Simulation summary

Calculations on the (11-20) surface of RuNi2Cu (R3m) (6.4 Å film) with BLYP yield a calculated band-gap energy of 0.00 eV.
With DFT (PBEsol), we obtain for a neutral C interstitial in WCrCo2 (P4/mmm) (32-atom cell, from the pure elements) an E_form of -0.20 eV.
Calculations on a film, in (101) orientation, of Mg₃RhAg₂ (about 9 Å thick (on the ordered crystal's own axes)) with MGGAC yield an electron work function of 3.83 eV.
Calculations on the (100) surface of Co3Ni (Pmmn) (6.0 Å film) with HSE12s yield an electron work function of 4.44 eV.
Calculations on In₄Al₇GeP₁₂ (P1, triclinic) (far pair) with hybrid DFT (HSE06) (remark: doubtful: the reference from which the result counts may be unsound) yield an E(pair) − E(isolated defects) of -0.309 eV.
Calculations on strontium on the calcium site (Sr_{Ca}) in CaTiF₆ (C2/m, monoclinic) (1 in 4) with DFT (PBEsol) yield a ΔE_sub of 0.12 eV.
Calculations on ScAuIn(10-10) surface (P6₃/mmc, hexagonal) (12.4 Å film) with SOGGA (remark: doubtful: it includes the strain energy of another functional's geometry) yield an E_surf of 1.48 J/m^2.
With DFT (r2SCAN), we obtain for FrRbCu₂Te₂ (Cm, monoclinic) an enthalpy of formation of -0.70 eV atom⁻¹.
With r²SCAN+rVV10, we obtain for VNi₂Zn(1 1 0) surface (P4/mmm, tetragonal) (5.4 Å film) an electron work function of 4.61 eV.
With DFT (r2SCAN), we obtain for B3 AlP a G_VRH of 51.61 GPa, an E_VRH of 130.1 GPa, an elastic constant C11 of 137.3 GPa, an elastic constant C12 of 67.15 GPa, an elastic constant C44 of 66.83 GPa and a polycrystalline Poisson's ratio ν (Hill average) of 0.261.
With PET-OMAD-S (machine-learned potential), we obtain for NiAs-type IrSn(1 0 0) surface (10.0 Å film) an E_surf of 1.56 J/m^2.
Calculations on KCoCl₃ (P6₃/mmc, hexagonal) with HSE06+SOC (remark: doubtful: the run may have ended in a false, metastable or unconverged electronic or spin state) yield a calculated band-gap energy of 3.09 eV.
Calculations on the (001) surface of Ca2GeS4 (Fddd) (11.3 Å film) with hybrid DFT (HSE06) yield a calculated band-gap energy of 3.29 eV.
With DFT (r2SCAN), we obtain for zirconium on the niobium site (Zr_{Nb}) in NbRuCo₄ (F-43m, cubic) (1 in 4) a near-Fermi-level density of states (DOS, window half-width ≈ 0.4 eV) of 0.891 states/eV per atom, a spin polarization around the Fermi energy of -48.52 %, a total magnetization of the cell of 30.59 Bohr magnetons and a highest spin moment of any atom of 1.905 Bohr magnetons.
Calculations on GaTaO₄(0 1 0) surface (Pbcn, orthorhombic) (5.8 Å film) with hybrid DFT (HSE06) yield a calculated band-gap energy of 5.45 eV. When bulk GaTaO4 (P2/c) is measured, the band gap is 4.61 eV (powder, diffuse reflectance).
Calculations on phosphorus on the selenium site (P_{Se}) (site 5 of 8) in TaSn₂PtSe₈ (P3m1, trigonal) (1 in 32) with rVV10 yield a near-Fermi-level density of states (DOS, window half-width ≈ 0.4 eV) of 0.330 states/eV per atom.